Computed values

compound	space group	functional	saturation magnetization [T]	magnetic energy difference ΔE = E_other − E_FM (lowest-energy other order) [meV per magnetic atom]	experimental value
Fe4O5	P21	r2SCAN+U	0.00	-90	-
Gd₂Mo₂O₇	I4₁/a	r2SCAN+U	1.50	1	Gd2Mo2O7 (cubic pyrochlore, Fd-3m): saturation moment per atom 1.436 μB (powder, 2.5 K, magnetisation)